According to PBE, the (111) surface of PdRu₃ [Pm3̄m, cubic] (film thickness 13.1 Å) (remark: doubtful: it includes the strain energy of another functional's geometry) has a surface energy σ of 2.02 J m-2. According to r2SCAN, a (100) film of ReCoB (about 8 Å thick, with Au for the outermost Co) has a mean density of states in a window of roughly ±0.2 eV centred on EF of 0.612 states/eV per atom. At the r2SCAN level, Ge_Sb in SrCuSb [P6₃/mmc, hexagonal] (substitution level 1/8) (remark: doubtful) shows a substitution energy of 0.99 eV. At the rSCAN level, the (110) surface of AlSb (aluminum antimonide) (film thickness 19.8 Å) shows an EA of 4.20 eV. When it is measured, the electron affinity is 3.65 eV (single crystal, (110) face, photoelectric threshold minus gap). At the PBE level, the (100) surface of ordered Hf₀.₅Ti₀.₅N [P4/nmm, tetragonal] (film thickness 7.8 Å) shows a mean density of states in a window of roughly ±0.2 eV centred on EF of 0.533 states/eV per atom. At the PBEsol level, As_N in ordered Sc₀.₂₅In₀.₇₅N [P4̄3m, cubic] (substitution level 1/16) shows a calculated largest Eg near the Fermi energy of 0.526 eV and a calculated occupied-unoccupied gap of 0.526 eV. According to PBEsol, ordered Hf₀.₅Zr₀.₅H₂ [C2/m, monoclinic] (remark: doubtful: it includes the strain energy of another functional's geometry) has a ΔEf of -0.63 eV/atom. At the LDA level, ordered Mg₀.₂₅Cd₀.₅Zn₀.₂₅S [I4̄, tetragonal] shows a calculated band gap of 1.63 eV. According to RPBE, neutral Sn_In in Nb₆InSn [Pm3̄, cubic] (supercell size: 32 atoms, reference: pure elements) (remark: doubtful: it includes the strain energy of another functional's geometry) has a formation energy of -0.75 eV. At the PBEsol level, Ta_Nb in Nb₂CN [P3̄m1, trigonal] (+2% biaxial strain in the (0001) plane, 1/18 doping) shows a mean density of states in a window of roughly ±0.4 eV centred on EF of 0.425 states/eV per atom. At the LDA level, neutral V_Ga in a sheet of GaSe (gallium(II) selenide) (36 atoms/cell) shows a work function φ of 5.69 eV. According to PBEsol, the (10-10) surface of SnGe [P63/mmc] (10.0 Å film) (remark: doubtful) has a mean density of states in a window of roughly ±0.2 eV centred on EF of 0.428 states/eV per atom. According to PET-OMat-S (machine-learned potential), PdNi2 [Immm] has a ΔEf of 0.03 eV/atom. At the PBE+D3 level, a neutral N vacancy (site 1 of 2) in orthorhombic MgSiN2 [Pna21] (32-atom cell) shows a cell spin magnetic moment of 1 μB and a largest atomic spin magnetic moment of 0.258 μB. At the r2SCAN level, Si_As in Ag₃AsO₄ (silver(I) arsenate) [P4̄3n, cubic] (substitution level 1/4) (remark: doubtful) shows a mean density of states in a window of roughly ±0.4 eV centred on EF of 0.191 states/eV per atom. At the HSE06 level, a 2D sheet of gray arsenic (number of layers: 2) shows a calculated band gap of 0.55 eV. As measured, bulk As (grey amorphous) has a band gap of 1.2 eV (300 K). According to HSE06@PBE, the (100) surface of InGaN2 [Pmn21] (6.8 Å film) has an ionisation energy of 6.30 eV. According to HSE06@PBE, neutral Oᵢ in ilmenite-type lithium tantalate (40 atoms/cell) has a calculated largest Eg near the Fermi energy of 5.774 eV and a calculated occupied-unoccupied gap of 5.774 eV. In experiments on undoped LiTaO3 (R3c), the band gap is 4.64 eV (optical absorption edge). At the LDA level, neutral V_Si (site 3 of 8) in GeSi₂ [Cm, monoclinic] (supercell size: 24 atoms, chemical potential limit: Si-rich) (remark: doubtful) shows a formation energy of 2.47 eV. At the LDA level, a 2D sheet of ordered Sn₀.₅Ge₀.₅S₀.₅Se₀.₅ [Pmc2₁, orthorhombic] (1 monolayer) (remark: doubtful) shows an ionisation energy of 5.17 eV. At the r2SCAN level, the (100) surface of ordered Ga₀.₅Al₀.₅As [Pmn2₁, orthorhombic] (film thickness 6.0 Å) shows an average nearest-neighbor distance of 2.439 Å, a film thickness measured between the outermost atomic centers of 4.483 Å and a closest atom–atom distance of 2.424 Å. At the LDA level, a 2D sheet of α-germanium monoselenide [Pnma, orthorhombic] (number of layers: 4) shows an ionisation energy of 4.46 eV. In the lab, GeSe (orthorhombic (GeS-type, Pnma)) shows an ionisation energy of 5.47 eV (photoemission). At the EAM (force field) level, the (110) surface of B2 CoAl [Pm-3m] (4.0 Å film) shows a surface energy σ of 3.05 J m-2. According to r2SCAN, Li2TaNbO6 [R3] has a calculated band gap of 4.00 eV. According to PBE, Sb_Si in thortveitite-type yttrium pyrosilicate (substitution level 1/6) has a calculated largest Eg near the Fermi energy of 2.607 eV and a calculated occupied-unoccupied gap of 0.635 eV. According to PBEsol, the (10-10) surface of wurtzite SiGe [P63mc] (10.1 Å film, hydrogen-capped) has a slab thickness between the outermost non-H nuclei of 7.836 Å and a smallest separation between two non-hydrogen atoms of 2.391 Å. At the PBEsol+D3(BJ) level, neutral V_Ga (site 2 of 3) in ordered In₀.₄Ga₀.₆Sb [Cm, monoclinic] (30 atoms/cell) (remark: doubtful: the moment doesn't fit the electron count, so bands are partly filled on this k-mesh) shows a cell spin magnetic moment of 1.195 μB and a largest atomic spin magnetic moment of 0.175 μB. At the r2SCAN+D3(BJ) level, Sn3SiSSe7 [P1] shows an electron band mass of 0.33 m₀. According to LDA (VWN), a (001)-oriented slab of ScSb (scandium antimonide) (thickness ≈ 12 Å, Lu substituted for the outermost Sc) has a mean density of states in a window of roughly ±0.2 eV centred on EF of 0.202 states/eV per atom. At the SevenNet-0 (machine-learned potential) level, the (010) surface of NiCu₅ [C2/m, monoclinic] (film thickness 3.8 Å) shows a surface energy σ of 1.63 J m-2. At the optB86b-vdW level, KRbHg₇ [P3m1, trigonal] shows a volume of 30.1 Å3/atom. According to r2SCAN, ZnGe₂O₅ [Cmcm, orthorhombic] has a Voigt–Reuss–Hill shear modulus of 71.86 GPa, a Young's modulus (Voigt–Reuss–Hill average) of 192.4 GPa, a maximum phonon frequency at Γ (simulation cell) of 861.6 cm⁻¹, a Poisson's ratio νH in the Hill approximation of 0.339, a longitudinal wave speed cL in a polycrystal of 7.216 km s⁻¹ and an aggregate shear-wave velocity VS of 3.565 km s⁻¹.